## MnMgGe(100) surface (P4/nmm), thickness t = 5.8 Å
PBE results
net moment: 0.9 μB/atom

## potassium hexachloromolybdate(IV) (Fm-3m), (111) surface, thickness t = 11.2 Å
PBEsol results
mean distance to the nearest neighbour: 2.576 Å
distance between the film's outermost nuclei: 8.364 Å
shortest distance between two atoms: 2.357 Å

## NbAsP (C2/m), neutral As-on-Nb antisite defect, calculated in a cell of 36 atoms
PBE results
density of states within about 0.4 eV of the Fermi level: 0.247 states/eV per atom

## SnSi3Ge4 (I-42m)
r2SCAN results
volume: 23 Å³/atom

## Na2SbNbO6 (R-3)
MACE-MPA-0 (machine-learned potential) results
volume: 12 Å³/atom

## AlIn2As3(11-20) surface (P3m1), thickness t = 8.5 Å
PBE+D3(BJ) results
ionization energy: 5.0 eV

## VTa2C3 (C2/c)
PBEsol results
volume: 10 Å³/atom

## Mo2WS3Se3 (Cm), two-dimensional structure, 1L nanosheet
PET-OMAD-S+D3(BJ) (machine-learned potential) results
energy of formation: -0.7 eV/atom

## Sn3In (Pm-3m), neutral In vacancy, 32-atom cell, In-rich
PBE results
remark: doubtful
defect formation energy: 0.3 eV

## infinite-layer CuCaO2, substitutional Sb on the Ca site, sublattice concentration 1/8
PBEsol results
lattice constant a: 3.849 Å
lattice constant c: 3.174 Å
mean distance from the doped site to its 8 nearest neighbours: 2.494 Å
change in volume per atom: 1.933 %

## ordered CdS0.5Se0.5(11-20) surface (P3m1), thickness t = 4.3 Å
PBE+D3(BJ) results
electron affinity: 3.8 eV

## ordered Hf0.5Zr0.5Si (P21/m)
PBE results
density of states within about 0.2 eV of the Fermi level: 0.242 states/eV per atom

## ordered GeSe0.5S0.5, two-dimensional structure
LDA results
electron affinity: 3.5 eV

## orthorhombic OsB2 (Pmmn)
r²SCAN+rVV10 results
density of states within about 0.2 eV of the Fermi level: 0.186 states/eV per atom

## NiPdCo (I4mm)
EAM (force field) results
shear modulus (Hill average): 55.89 GPa
Young's modulus (Hill average): 150.6 GPa
elastic constant C11: 256.9 GPa
elastic constant C12: 95.52 GPa
elastic constant C13: 145.9 GPa
elastic constant C33: 191.1 GPa

## tetragonal diiron arsenide
PET-OMat-S (machine-learned potential) results
energy of formation: -0.1 eV/atom

## Al3BN4, two-dimensional structure
RPBE results
remark: doubtful: it includes the strain energy of another functional's geometry
energy of mixing from BN and AlN as such sheets: 207.2 meV/atom

## Zr (Fm-3m), (001) surface, 6.7 Å film
WC results
density of states within about 0.2 eV of the Fermi level: 1.885 states/eV per atom

## diplatinum silicide(101) surface (I4/mmm), thickness t = 9.8 Å
rev-vdW-DF2 results
density of states within about 0.2 eV of the Fermi level: 0.296 states/eV per atom

## Ni3CoFe2O8 (R-3m)
rSCAN results
remark: doubtful: it includes the strain energy of another functional's geometry
energy of mixing from FeNi2O4 and FeCo2O4 in the Fd-3m structure: -295.4 meV/atom

## VHfO4(100) surface (Cmmm), thickness t = 9.8 Å
LDA results
computed band gap: 0.0 eV

## SiP, neutral Si-on-P antisite (site 1 of 3) in a sheet, 36-atom cell
HSE06@PBE results
remark: doubtful
ionization energy: 6.0 eV

## AlIn2P2As (Imm2)
PBE results
computed band gap: 0.9 eV

## zinc-blende boron monophosphide (F-43m)
GW (G₀W₀@PBE) results
computed band gap: 1.9 eV
experimental value: band gap 2.1 eV